## AuNbTiHf (P4mm)
mBEEF results
volume per atom: 17.8 A^3/atom

## Al5In2Sb7 (R3m)
r²SCAN results
volume per atom: 31.0 A^3/atom

## Ag2KSbSe4 (I-42m)
HISS results
volume per atom: 29.3 A^3/atom

## InCuNiHf (F-43m)
r²SCAN results
volume per atom: 15.5 A^3/atom

## AlBiO3 (P4mm)
r²SCAN results
volume per atom: 11.8 A^3/atom

## Re4S3Se5 (P3m1)
r2SCAN+rVV10+SOC results
volume per atom: 19.5 A^3/atom

## AgCu6Ge (P-6m2)
r2SCAN+rVV10 results
volume per atom: 12.5 A^3/atom

## Cd3Y2La (P-3m1)
GGA-PBEsol results
volume per atom: 26.4 A^3/atom

## BaCuBSe3 (C2/m), at 6 GPa
r2SCAN+D3(BJ)-ATM results
volume per atom: 21.2 A^3/atom

## Al3Ge (Pm-3m)
GGA-PBEsol results
volume per atom: 16.7 A^3/atom

## Hf2SiGeO8 (I-4m2)
HISS results
volume per atom: 11.1 A^3/atom

## TaLaCa2O6 (C2/m)
GGA-PBEsol results
volume per atom: 14.1 A^3/atom

## In2FeMn (P4/mmm)
HSE06 results
remark: doubtful: it relaxed to a cell whose proportions differ from the given one's by over 8%
volume per atom: 18.6 A^3/atom

## ZnRh2Nb (P4/mmm)
HSE06 results
volume per atom: 14.5 A^3/atom

## SnV2 (I4/mmm)
HSE06 results
volume per atom: 15.4 A^3/atom

## Sr2LiNSe (P4/mmm)
r²SCAN results
volume per atom: 21.8 A^3/atom

## Cu6NiRh (P4/mmm)
r²SCAN results
volume per atom: 11.6 A^3/atom

## Ru2Sc3Zn (P4/mmm)
WC results
volume per atom: 16.6 A^3/atom

## ZrCu2Te3 (C2/m), pressurized to 6 GPa
r²SCAN results
volume per atom: 22.9 A^3/atom

## WVNbTi (F-43m), -0.75% isotropic strain within the (001) plane
HSE06 results
volume per atom: 15.7 A^3/atom

## Ga2InBaGe (Imm2)
AM05 results
volume per atom: 24.0 A^3/atom

## TiTaNbIr (F-43m), -1.5% biaxial strain in the (001) plane
HSE06 results
volume per atom: 15.7 A^3/atom

## MgAl3 (Fmmm)
GGA-PBEsol results
volume per atom: 17.5 A^3/atom

## AgAuCl6 (R-3), -1% isotropic strain within the (0001) plane
CHGNet 0.3.0 (machine-learned potential) results
volume per atom: 24.4 A^3/atom

## Mo4W5 (I4/mmm), -3% isotropic strain within the (100) plane
GGA-PBEsol results
volume per atom: 15.0 A^3/atom

## lithium peroxide (LiO) (P4_2/mnm), +0.8% axial strain in the [100] direction
r²SCAN results
volume per atom: 9.6 A^3/atom
lab value: unstrained LiO (P63/mmc): volume = 8.37 Å³/atom (diffraction)

## ZrHf2CN2 (P3m1)
SCAN+rVV10 results
volume per atom: 11.9 A^3/atom

## AgPt5Pd3 (Imm2)
SevenNet-l3i5 (machine-learned potential) results
volume per atom: 15.8 A^3/atom

## sulfur (S) (Cmcm), pressurized to 2 GPa
rVV10 results
volume per atom: 22.2 A^3/atom
lab value: S (Fddd) at ambient pressure: volume = 25.32 Å³/atom (diffraction)

## Ge4Te3Se (R3m)
GGA-PBEsol results
volume per atom: 25.4 A^3/atom

## CuPd3 (Pm-3m)
PET-OMat-S (machine-learned potential) results
volume per atom: 14.5 A^3/atom

## CoRh2Mo3 (P-6m2)
LDA results
volume per atom: 13.5 A^3/atom